DFT results

crystal & symmetry & system & functional & remark & EA [eV] & experiment \\
\hline
InAl2Sb3 & P3m1 & (11-20) slab, 6.7-Å-thick slab & AM05 & - & 4.48 & - \\
α-gallium(III) oxide & R-3c & (0001) slab, 6.7-Å-thick slab & r2SCAN & - & 3.58 & Ga2O3 (β): electron affinity = 4 eV (bulk) \\
PbBrI & R3m & sheet, 1-layer slab & rev-vdW-DF2 & doubtful & 4.02 & - \\
zincblende cadmium oxide & - & (110) slab, 10.7-Å-thick slab & r2SCAN+D3(BJ) & - & 5.28 & - \\
ZrSe2 (zirconium diselenide) & - & sheet & PBEsol & - & 5.20 & - \\
ordered Ge0.5Sn0.5S0.5Se0.5 & R3m & (11-20) slab, 6.0-Å-thick slab & PBEsol & - & 4.08 & - \\
CdScInO4 & R3m & (11-20) surface, 8.7 Å film & LDA & - & 4.49 & - \\
SnPtS2Se2 & P2/m & sheet, thickness of 3 layers & r2SCAN+D3(BJ) & - & 4.84 & - \\
ordered Sc0.5Al0.5N & Pmmn & (010) slab, 6.5-Å-thick slab & LDA & - & 3.17 & - \\
ordered GaP0.5As0.5 & P-4m2 & (100) slab, 13.7-Å-thick slab & PBEsol+D3 & - & 4.19 & - \\
GeTe (germanium telluride) & - & (11-20) film, ≈8-Å-thick layer & r2SCAN+rVV10 & - & 4.12 & - \\
wurtzite indium phosphide & - & (10-10) slab, 3.6-Å-thick slab & PBE+D3 & - & 3.27 & InP (zincblende, F-43m): electron affinity = 4.35 eV (300 K) \\
beta-Ge3N4 & P63/m & (0001) surface, 7.8 Å film & PBE+D3 & - & 5.21 & - \\
PbO & Pmn21 & sheet, 1 layer & PBE & - & 2.29 & - \\
Sb2Te3 (antimony(III) telluride) & Pnma & sheet, thickness of 3 layers & HSE06@PBE & - & 4.07 & - \\
2H-tungsten disulfide & - & sheet, thickness of 2 layers & vdW-DF-cx & - & 4.05 & WS2 (R3m): electron affinity = 3.62 eV (film, 1 layer, inverse photoemission with UPS) \\